* ordered ZnAl0.5In1.5O4 (R-3m, no. 166): SevenNet-0 (machine-learned potential) Hill shear modulus 55.56 GPa, Hill Young's modulus EH 147.8 GPa, highest phonon frequency at q = 0 for the cell used in the calculation 594.3 1/cm, E_mix (ref. ZnAl2O4 and ZnIn2O4, both Fd-3m) 51.23 meV atom⁻¹, Poisson's ratio (Hill) 0.330, aggregate compressional wave velocity VP 6.035 km/s
* titanium nickel phosphide (TiNi5P) (P4/mmm, no. 123): PET-OMat-S (machine-learned potential) (remark: without LO-TO splitting) ω_max(Γ) 378 1/cm
* ordered CdAl0.75Ga0.25AsO (P1, no. 1): HSE enthalpy of formation -0.97 eV/atom
* zirconium germanate (ZrGeO4) (Cmmm, no. 65): GGA-PBEsol average electron effective mass 0.37 m_0
* mercury indium lead bromide (HgIn2PbBr4) (C2/m, no. 12): optB88-vdW enthalpy of formation -0.97 eV/atom
* Hf2ZrWN4 (Pmm2): GGA-PBEsol enthalpy of formation -1.44 eV/atom
* indium aluminum phosphide (In5AlP6) (Pmm2, no. 25): GGA-PBEsol lowest zone-centre optic mode frequency (negative when imaginary) 49.10 1/cm
* K2ThSnSe4 (P2/m): r2SCAN+D3(BJ)-ATM (remark: doubtful: it includes the strain energy of another functional's geometry) enthalpy of formation -1.50 eV/atom
* tetragonal strontium molybdate, +4.5% biaxial strain in the (100) plane, other dimensions held: r²SCAN static εr 11.2 [experimental value: unstrained SrMoO4 (I41/a): static permittivity = 9.49 (ceramic, microwave frequency)]
* AgBSe2 (C2/m, no. 12): HSE enthalpy of formation -0.09 eV/atom
* AlGaHgSeTe3 (P1, no. 1): HSE (remark: doubtful: it includes the strain energy of another functional's geometry) E_mix (ref. HgGaAlTe4 and HgGaAlSe4, both I-4) 7.289 meV atom⁻¹
* barium tin nitride (BaSn2N2) (R-3m, no. 166): PBEsol on HSE06 bands with spin–orbit coupling orientation-averaged electron mobility at 300 K 136.1 cm²/(V s), μe,ab (300 K) 148.4 cm²/(V s), c-axis component of the electron mobility tensor at 300 K 111.5 cm²/(V s), μh (300 K, directional average) 206.1 cm²/(V s), μh,ab (300 K) 206.0 cm²/(V s), mobility of holes in the c direction at 300 K 206.3 cm²/(V s)
* tetragonal lanthanum vanadate (I4_1/amd, no. 141): HSE calculated electronic band gap 4.65 eV [experimental value: LaVO4 (P21/c): optical gap = 3.4 eV (roughly, from a Tauc plot that assumes an indirect gap, at room temperature, by diffuse reflectance, on a polycrystal)]
* niobium ruthenium phosphide (NbRuP) (F-43m, no. 216): GGA-PBEsol (remark: without LO-TO splitting) ω_max(Γ) 285 1/cm
* potassium bismuth sulfide (KBiS2) (P-3m1, no. 164): RPA@r2SCAN enthalpy of formation -0.94 eV/atom
* B3GaO12Sc4 (P-1, no. 2): r²SCAN (remark: without LO-TO splitting) ω_max(Γ) 1964 1/cm